Calculated properties

Li3CeTe3 in R-3 was studied in hybrid DFT (HSE06), where its calculated smallest direct gap equals 3.03 eV.
RbTlAu₂S₂ in Amm2 was studied in hybrid DFT (HSE06), where its calculated smallest direct gap equals 1.89 eV, its calculated E_g^SOC equals 1.68 eV and its calculated smallest direct gap including spin–orbit coupling (SOC) equals 1.70 eV.
RbCdSb in P6₃/mmc was studied in hybrid DFT (HSE06), where its calculated smallest direct gap equals 0.75 eV, its calculated E_g^SOC equals 0.53 eV and its calculated smallest direct gap including spin–orbit coupling (SOC) equals 0.53 eV.
Within hybrid DFT (HSE06), Sr2AlSbTe5 in Cmc21 is found to have a calculated smallest direct gap of 1.83 eV, a calculated E_g^SOC of 1.37 eV and a calculated smallest direct gap including spin–orbit coupling (SOC) of 1.64 eV.
Within hybrid DFT (HSE06), Ba3As2S8 in R-3m is found to have a calculated smallest direct gap of 1.91 eV and a calculated E_g^SOC of 1.91 eV.
Within hybrid DFT (HSE06), CaReO₄Cl·2H₂O in Cmcm is found to have a calculated smallest direct gap of 4.73 eV, a calculated E_g^SOC of 4.57 eV and a calculated smallest direct gap including spin–orbit coupling (SOC) of 4.68 eV.
Within DFT (r2SCAN), RbPbNbO₄ in P2₁/m is found to have a calculated smallest direct gap of 3.97 eV and a calculated E_g^SOC of 3.81 eV.
Rb2NbCl6 in I4/mmm was studied in hybrid DFT (HSE06), where its calculated smallest direct gap equals 1.58 eV.
Within hybrid DFT (HSE06), beta-K2SO4-type Cs2SeO4 in Pnma is found to have a calculated smallest direct gap of 6.08 eV and a calculated E_g^SOC of 6.08 eV.
CsCaBr₃ in I4/mcm was studied in hybrid DFT (HSE06), where its calculated smallest direct gap equals 5.84 eV and its calculated E_g^SOC equals 5.74 eV.
Within hybrid DFT (HSE06), BaCu4Se3 in Cmcm is found to have a calculated smallest direct gap of 0.88 eV, a calculated E_g^SOC of 0.67 eV and a calculated smallest direct gap including spin–orbit coupling (SOC) of 0.86 eV.
Na4Cr3UO14 in P-1 was studied in hybrid DFT (HSE06), where its calculated smallest direct gap equals 3.87 eV, its calculated E_g^SOC equals 3.75 eV and its calculated smallest direct gap including spin–orbit coupling (SOC) equals 3.75 eV.
RbLi₂AcBr₆ in R3̄ was studied in hybrid DFT (HSE06), where its calculated smallest direct gap equals 5.78 eV, its calculated E_g^SOC equals 5.59 eV and its calculated smallest direct gap including spin–orbit coupling (SOC) equals 5.59 eV.
Within hybrid DFT (HSE06), C22H18CuEr2N2O18 in P-1 (remark: 4f levels left out) is found to have a calculated smallest direct gap of 4.14 eV.
Within hybrid DFT (HSE06), Ra₂AmSnO₆ in Fm3̄m is found to have a calculated smallest direct gap of 2.61 eV.
Within hybrid DFT (HSE06), Fe₇O₈ in P1̄ is found to have a calculated smallest direct gap of 1.48 eV.
Sr₃ZrV₂O₉ in C2 was studied in r2SCAN+U, where its calculated smallest direct gap equals 0.81 eV.
La2HTe2F in P-6m2 was studied in hybrid DFT (HSE06), where its calculated smallest direct gap equals 2.45 eV, its calculated E_g^SOC equals 1.97 eV and its calculated smallest direct gap including spin–orbit coupling (SOC) equals 2.21 eV.
Within GW (G0W0@r2SCAN), Ca₂W₃O₈ in Cm is found to have a calculated smallest direct gap of 2.44 eV, a spectral weight of the quasiparticle peak at the VBM of 0.76, a QP weight at the CBM of 0.75, a calculated E_g^SOC of 2.10 eV and a calculated smallest direct gap including spin–orbit coupling (SOC) of 2.37 eV.
Cs2NaBrF6 in I4/mmm was studied in hybrid DFT (HSE06), where its calculated smallest direct gap equals 4.77 eV and its calculated E_g^SOC equals 4.60 eV.
CeBePuN₃ in P2₁/m was studied in hybrid DFT (HSE06), where its calculated smallest direct gap equals 0.38 eV.
Within hybrid DFT (HSE06), ordered MgSe₀.₇₅S₀.₂₅ in Pmn2₁ is found to have a calculated smallest direct gap of 3.87 eV and a calculated E_g^SOC of 3.78 eV.
Within hybrid DFT (HSE06), Am₂PoO₂ in I4/mmm is found to have a calculated smallest direct gap of 0.66 eV.
KPuGe₂Br₈ in P1̄ was studied in hybrid DFT (HSE06), where its calculated smallest direct gap equals 2.97 eV.
Within hybrid DFT (HSE06), H₆TeO₆ in P2₁/c is found to have a calculated smallest direct gap of 5.51 eV, a calculated E_g^SOC of 5.52 eV and a calculated smallest direct gap including spin–orbit coupling (SOC) of 5.52 eV.
alpha-Nb₃Br₈ was studied in hybrid DFT (HSE06), where its calculated smallest direct gap equals 1.25 eV. Experimentally, Nb3Br8 (layer-dimerized low-temperature phase, R-3m) has an optical gap of 0.37 eV (single crystal, FTIR transmission spectroscopy).
Within hybrid DFT (HSE06), LiGaBr4 in P21/c is found to have a calculated smallest direct gap of 4.72 eV, a calculated E_g^SOC of 4.55 eV and a calculated smallest direct gap including spin–orbit coupling (SOC) of 4.55 eV.
AgRuTeO₆ in P3̄1c was studied in hybrid DFT (HSE06), where its calculated smallest direct gap equals 1.06 eV.
Within DFT (r2SCAN), KSnIO6 in P312 is found to have a calculated smallest direct gap of 3.20 eV and a calculated E_g^SOC of 3.10 eV.
C₆H₂₀N₃O₈P in P2₁ was studied in r2SCAN+rVV10, where its calculated smallest direct gap equals 5.15 eV.
Within hybrid DFT (HSE06), KGeH₂ in P1 is found to have a calculated smallest direct gap of 2.60 eV and a calculated E_g^SOC of 2.55 eV.
Within hybrid DFT (HSE06), Tl₃Pu₂TiTe₆ in C2/m is found to have a calculated smallest direct gap of 1.07 eV.